First-principles data

compound  symmetry  lab value  functional  result
rhombohedral BaSi2  R-3m  BaSi2 (Pnma): formation enthalpy = -36.6 kcal/mol (298 K)  r2SCAN  formation energy per atom -0.29 eV/atom
ZnSe  -  volume = 22.76 Å³/atom (diffraction)  rSCAN  mean atomic volume 22.6 Å^3/atom